Simulation summary

rock-salt strontium sulfide (Fm-3m, #225) by revPBE+D3 -> total (electronic + ionic) dielectric constant 10.9 [experimental value: static permittivity 9.4]
D022 TaPd₃ (I4/mmm, #139) by rVV10 -> formation energy -0.46 eV per atom [experimental value: formation enthalpy -144.4 kJ/mol (direct synthesis calorimetry at 1473 K)]
natrotantite (Na₂Ta₄O₁₁) by r2SCAN -> volume 12.0 A^3/atom [experimental value: volume 11.99 Å³/atom (diffraction)]
Ca₃Al₂Si₃O₁₂ garnet by optB88-vdW -> longitudinal sound speed 9.17 km/s, speed of sound (shear) 5.37 km/s, Debye temp. 808 K [experimental value: longitudinal speed of sound 9.31 km/s (grossular (garnet)), transverse speed of sound 5.498 km/s (295 K, Voigt-Reuss-Hill average of measured elastic constants), Debye temperature 824 K (grossular garnet, 300 K)]
ammonium chloride phase III by r²SCAN+D3 -> elastic stiffness c33 49.5 GPa, elastic stiffness c44 15.2 GPa, elastic stiffness c66 15.2 GPa
BaSrTi₂O₆ (BST50) (Fm-3m, #225), r2SCAN-optimized structure by HISS -> calculated band-gap energy 3.98 eV [experimental value: BaSrTi2O6 (alloy, Pm-3m): band gap 3.46 eV (film, optical absorption edge)]
WCl₄ (tungsten tetrachloride) (C2/m, #12) by PBE -> unit-cell edge length a 13.481 Å, b 6.505 Å, c 8.810 Å, β angle 130.36 degrees [experimental value: a = 11.782, b = 6.475, c = 8.062 Å (single crystal, single-crystal X-ray diffraction, on the paper's own axes)]
YbP (Fm-3m) by r²SCAN+rVV10 (remark: in its own antiferromagnetic order) -> net spin moment 0.00 Bohr magnetons per atom
CuCd(SeO₃)₂ (P2₁/c, #14) by AM05 -> unit-cell edge length a 7.272 Å, b 11.673 Å, c 7.316 Å, β angle 95.68 degrees
rock-salt barium oxide by PBE -> volume 21.6 A^3/atom
NaGe₃P₃ (Pmc2₁, #26) by vdW-DF-cx -> volume 22.4 A^3/atom [experimental value: volume 22.51 Å³/atom (93 K, diffraction)]
PdGa (P213) by OFR2 -> unit-cell edge length a 4.883 Å [experimental value: a = 4.89 Å (FeSi type)]
rock-salt CsF (Fm-3m), on the r2SCAN structure by PBEsol (remark: on the structure from r²SCAN) -> ion-clamped dielectric constant 2.39 [experimental value: electronic permittivity 2.16 (293 K)]
PtS (platinum(II) sulfide) (P4₂/mmc, #131) by r²SCAN+D4 -> unit-cell edge length a 3.479 Å, c 6.108 Å [experimental value: a = 3.47, c = 6.11 Å (cooperite, tetragonal)]
AgBiP₂S₆ (P-1, #2), geometry: r2SCAN-rVV10 by an optimally tuned hybrid with spin-orbit coupling -> calculated Eg^dir 2.02 eV [experimental value: band gap 1.7 eV (powder, 295 K, diffuse reflectance)]
delafossite CuFeO2 (R-3m) by RPBE -> highest vibrational frequency at Γ including longitudinal-transverse optical splitting 602 cm-1
BeTe (F-43m) by r²SCAN0 (remark: of the electrons alone, at long wavelengths) -> optical refractive index 2.55, optical birefringence 0.000 [experimental value: refractive index 2.65 (at 589 nm)]
Cr₂SiO₄ (chromium(II) orthosilicate) (Fddd, #70) by HSE06+D3 (remark: D3 may have made this false) -> unit-cell edge length a 5.637 Å, b 9.489 Å, c 11.089 Å [experimental value: a = 5.7, b = 9.585, c = 11.165 Å (diffraction, on the paper's own axes)]
orthorhombic heptachromium tricarbide by LDA -> volume 8.9 A^3/atom [experimental value: volume 9.63 Å³/atom (diffraction)]
Y₂Fe₁₄B (P4₂/mnm, #136) by PBE0 -> volume 14.1 A^3/atom [experimental value: volume 13.54 Å³/atom (diffraction)]
CsMnBr₃ (cesium manganese bromide) (P6₃/mmc, #194) by HSEsol -> calculated Eg^dir 4.67 eV
rock-salt calcium selenide (Fm-3m, #225) by r²SCAN0 -> elastic stiffness c33 118 GPa, elastic stiffness c44 30.7 GPa, elastic stiffness c66 30.7 GPa
melilite-type Sr₂CdGe₂OS₆, r2SCAN-optimized structure by mBJ -> calculated band-gap energy 3.61 eV [experimental value: band gap 3.13 eV (tetragonal)]
SbSBr (antimony sulfobromide) (Pnma, #62) by vdW-DF-cx -> formation energy -0.48 eV per atom
niobium iron antimonide half-Heusler by HSE06+D3 -> G (polycrystalline average) 105 GPa, isotropic Young's modulus 270 GPa, polycrystalline Poisson's ratio ν 0.288, elastic stiffness c11 409 GPa, elastic stiffness c12 114 GPa, elastic stiffness c13 114 GPa
cubic BTO by SCAN -> G (polycrystalline average) 121 GPa, isotropic Young's modulus 297 GPa, polycrystalline Poisson's ratio ν 0.230, elastic stiffness c11 319 GPa, elastic stiffness c12 115 GPa, elastic stiffness c13 115 GPa [experimental value: Young's modulus 120 GPa (cubic, ceramic, above Tc), C11 214 GPa (cubic), C12 140 GPa (cubic); BaTiO3 (P4mm): Poisson's ratio 0.31 (ceramic, density 5.5 g/cm3); BaTiO3 (tetragonal, P4mm): shear modulus 67 GPa (polycrystal, 293 K)]
1T-NiTe2 (P-3m1) by optB88-vdW -> volume 23.4 A^3/atom [experimental value: volume 22.94 Å³/atom (diffraction)]
Sn2Ta2O7 (Fd-3m) by MS2 -> unit-cell edge length a 10.628 Å [experimental value: a = 10.475 Å (pyrochlore, powder)]
Mo₅Ge₃ (P6₃/mcm, #193) by r²SCAN0 (remark: in its own antiferromagnetic order) -> net spin moment 0.00 Bohr magnetons per atom
cubic perovskite barium zirconate by revPBE+D3 (remark: of the electrons alone, at long wavelengths) -> optical refractive index 2.20, optical birefringence 0.000
YCu₂ (Imma, #74) by revPBE -> formation energy -0.27 eV per atom
RhSi (rhodium silicide) (P2₁/c, #14) by revPBE+D3 -> unit-cell edge length a 4.555 Å, b 4.568 Å, c 5.453 Å, β angle 117.40 degrees [experimental value: a = 4.589, b = 4.573, c = 5.524 Å (powder, on the paper's own axes)]